Calculated properties

Calculations on Fe3Au3O8 [R32] with PBE yield a mean density of states in a window of roughly ±0.4 eV centred on E$_F$ of 0.588 states/eV per atom, a spin polarisation near the Fermi level of -51.29 % and a highest spin moment of any atom of 2.556 Bohr magnetons.

Calculations on PbSn2Se3 [P-3m1] (-4.5% uniaxial strain along [0001]) with SevenNet-l3i5 (machine-learned potential) yield a lowest zone-centre optic mode frequency (negative when imaginary) of -31.20 cm⁻¹.

With PBEsol, we obtain for Co$_2$Ni$_3$Si$_{10}$ [Immm] (+3% strain along [100], no Poisson relaxation) an elastic strain energy of 9.922 meV/atom and an applied uniaxial stress (σ > 0 for tension) of 8.213 GPa.

Calculations on CoFeNi$_2$ [P4mm] (-1% uniaxial strain parallel to [001]) with PBE yield a V/N of 11.1 Å³ per atom.

Measurements on unstrained CuBr (F-43m) find a highest zone-centre phonon of 138 cm⁻¹ (single crystal, 80 K, Raman). Calculations on gamma-CuBr (-1% uniaxial strain parallel to [111]) with GFN1-xTB (tight binding) (remark: without LO-TO splitting) yield a highest phonon wavenumber at q = 0 (without LO–TO splitting) of 170 cm⁻¹.

With revPBE, we obtain for SnSiO4 [I-4] a V/N of 18.1 Å³ per atom.

With rev-vdW-DF2, we obtain for MoSTe [R3m] ((0001) plane strained biaxially by +3.6%) a V/N of 22.8 Å³ per atom.

With rev-vdW-DF2, we obtain for Sn2AsBr [Amm2] (+3% uniaxial strain along [100], other dimensions held) an average nearest-neighbor distance ⟨d$_{NN}$⟩ of 2.851 Å, a shortest As nearest-neighbour distance of 2.631 Å and a distance from As to its farthest first-shell neighbor of 2.631 Å.

Calculations on Li$_2$MgZrO$_4$ [I$\bar{4}$m2] (+0.8% uniaxial strain parallel to [001]) with rigid-ion Morse (force field) yield an elastic strain energy of 0.172 meV/atom and an applied uniaxial stress (σ > 0 for tension) of 0.683 GPa.

Calculations on Pb2HfTiO6 [R3m] (+0.5% biaxial strain in the (11-20) plane) with PBEsol yield a lattice constant a of 5.696 Å, a c of 14.14 Å, a crystallographic density D$_x$ of 9.279 g cm⁻³, an average nearest-neighbor distance ⟨d$_{NN}$⟩ of 2.059 Å, a shortest Hf nearest-neighbour distance of 2.004 Å and a distance from Hf to its farthest first-shell neighbor of 2.162 Å.

Calculations on YNi2B2C [I4/mmm] (-1% uniaxial strain along [001]) with PBEsol (remark: doubtful) yield an applied uniaxial stress (σ > 0 for tension) of -1.904 GPa.

Calculations on ZrTaW$_2$Si$_8$ [C222] (-3% strain along [100], no Poisson relaxation) with r2SCAN (remark: doubtful: it includes the strain energy of another functional's geometry) yield an elastic strain energy of 17.10 meV/atom.

Calculations on HfTiSnSiO8 [I-4m2] (at 8 GPa) with PBEsol yield a directionally averaged hole effective mass (harmonic mean) of 1.385 m0.

With LDA, we obtain for K$_3$Cl$_2$I [P$\bar{6}$m2] a compression modulus of 20 GPa.

With r2SCAN, we obtain for Mg$_3$GaAlO$_6$ [R3m] a V/N of 10.8 Å³ per atom.

When unstrained Cs2PtI6 (Fm-3m) is measured, the band gap is 1.3 eV (powder, experimental gap). Calculations on Cs$_2$PtI$_6$ [Fm$\bar{3}$m] ((001) plane strained biaxially by -1.2%) with GLLB-SC yield a calculated minimum vertical band gap of 1.022 eV.

Calculations on W$_2$Nb$_2$Se$_3$Te$_5$ [P3m1] with LDA (remark: doubtful: it includes the strain energy of another functional's geometry) yield a formation enthalpy of -0.43 eV/atom.

With PET-OMat-S (machine-learned potential), we obtain for MoCoSi [F$\bar{4}$3m] a longitudinal wave speed c$_L$ in a polycrystal of 6.101 km/s, an aggregate shear-wave velocity V$_S$ of 3.051 km/s and a Θ$_D$ (elastic) of 420.7 K.

With PBE, we obtain for SrHgPBr [Pmm2] (-1% uniaxial strain along [001]) a calculated bandgap of 0.82 eV.

With PBEsol, we obtain for SnGe$_2$SiO$_8$ [P3] (at a pressure of 10 GPa) an electron band mass of 0.65 m0.

With MACE-MPA-0 (machine-learned potential), we obtain for Ba$_2$TiNbO$_6$ [P4/mmm] (at a pressure of 7.5 GPa) a lowest zone-centre optic mode frequency (negative when imaginary) of 99.85 cm⁻¹.

Calculations on NaNdS$_2$ [R$\bar{3}$m] with r²SCAN0+D4 yield a magnetic moment of 0.75 μB/atom.

Calculations on Hf$_2$ZrTi$_2$N$_5$ [Imm2] ((001) plane strained biaxially by +3%) with PET-OMAD-S (machine-learned potential) yield an elastic strain energy of 26.50 meV/atom and a mean in-plane stress σ$_∥$ (positive = tensile) of 12.85 GPa.

Experimentally, NiAl (Pm-3m) has a shear modulus of 70 GPa (single crystal, aggregate average of measured single-crystal constants). Experimentally, unstrained NiAl (Pm-3m) has a C11 of 211.5 GPa (single crystal). Experimentally, unstrained NiAl (B2, Pm-3m) has a Young's modulus of 206 GPa and a C44 of 112 GPa (single crystal, 298 K). Experimentally, unstrained NiAl (Pm-3m) has a C12 of 135.4 GPa (single crystal) and a Poisson's ratio of 0.318 (ultrasonic pulse-echo). Calculations on NiAl [Pm-3m] (on the lattice of PdAl) with PET-OMat-S (machine-learned potential) yield a polycrystalline shear modulus in the Voigt-Reuss-Hill approximation of 36.53 GPa, an isotropic Young's modulus in the Voigt–Reuss–Hill (VRH) scheme of 91.30 GPa, an elastic tensor component C$_{11}$ of 84.53 GPa, an elastic tensor component C$_{12}$ of 48.95 GPa, an elastic tensor component C$_{44}$ of 58.88 GPa and a ν$_H$ of 0.250.